GaAlAs2 (space group P3m1), -1.6% biaxial strain in the (0001) plane / PET-OMat-S (machine-learned potential) / atomic volume 23 Å³ per atom
Hf2W (space group Cmmm), +2.4% strain applied along the [010] axis / PET-MAD-S 1.6 (machine-learned potential) / atomic volume 20 Å³ per atom
CrF2 (space group P2_1/c), under biaxial strain of +1.2% in the (100) plane / CHGNet 0.3.0+D3(BJ) (machine-learned potential) / atomic volume 13 Å³ per atom; vs experimental value: unstrained CrF2 (P21/c): volume = 12.96 Å³/atom (diffraction)
HfZrO4 (space group Pc) / DFT-PBEsol / atomic volume 11 Å³ per atom
RuIrSi4 (space group R-3m) / DFT-PBEsol / atomic volume 15 Å³ per atom
InF3 (space group Pm-3m) / MACE-MPA-0 (machine-learned potential) / atomic volume 19 Å³ per atom; vs experimental value: InF3 (R-3c): volume = 15.19 Å³/atom (diffraction)
rock-salt MgS (space group Fm-3m) / DFT-PBEsol / atomic volume 17 Å³ per atom; vs experimental value: volume = 17.61 Å³/atom (diffraction)
ferruccite (NaBF4) (space group Cmcm), under biaxial strain of +0.5% in the (100) plane / RPBE / atomic volume 13 Å³ per atom; vs experimental value: unstrained NaBF4 (Cmcm): volume = 12.11 Å³/atom (diffraction)
WMoSe4 (space group P-6m2) / GFN1-xTB (tight binding) (remark: doubtful: it relaxed to a cell whose proportions differ from the given one's by over 8%) / atomic volume 19 Å³ per atom
hexagonal close-packed Ta / rSCAN / atomic volume 18 Å³ per atom; vs experimental value: Ta (P-421m): volume = 18.44 Å³/atom (295 K, diffraction)
fluorite-type SnO2 / SevenNet-0 (machine-learned potential) / atomic volume 11 Å³ per atom; vs experimental value: SnO2 (P42/mnm): volume = 11.92 Å³/atom (diffraction)
HfNbC2 (space group P4/mmm), under biaxial strain of +4.5% in the (001) plane / DFT-PBE / atomic volume 13 Å³ per atom
GaB2N2As (space group P3m1), under 5 GPa pressure / DFT-PBEsol / atomic volume 10 Å³ per atom
Pt5Co4Pd (space group P4/m) / DFT-PBEsol / atomic volume 13 Å³ per atom
Ba2TiSnO6 (space group P4/mmm), under biaxial strain of -3% in the (110) plane / DFT-PBEsol / atomic volume 13 Å³ per atom
Ca2RuNbO6 (space group P4/mmm) / DFT-PBE / atomic volume 13 Å³ per atom